How well do first-principles methods describe C16H8Br2N2O2 (P21/c)?

Highest zone-center phonon (calculated without LO-TO splitting). Calculations give 3446 cm⁻¹ with r2SCAN+D3(BJ), 3313 cm⁻¹ with rVV10, 3182 cm⁻¹ with MACE-MPA-0+D3(BJ) (machine-learned potential) and 3509 cm⁻¹ with HSE06+D3. Measurements give 3283 cm⁻¹ (powder, infrared absorption in KBr).

Volume. Calculations give 10.85 Å³/atom with r2SCAN+rVV10, 11.55 Å³/atom with HSE06+D3, 11.12 Å³/atom with r2SCAN+D3(BJ), 11.8 Å³/atom with MACE-MPA-0+D3(BJ) (machine-learned potential) and 11.09 Å³/atom with rVV10. Measurements give 11.51 Å³/atom (298 K, diffraction).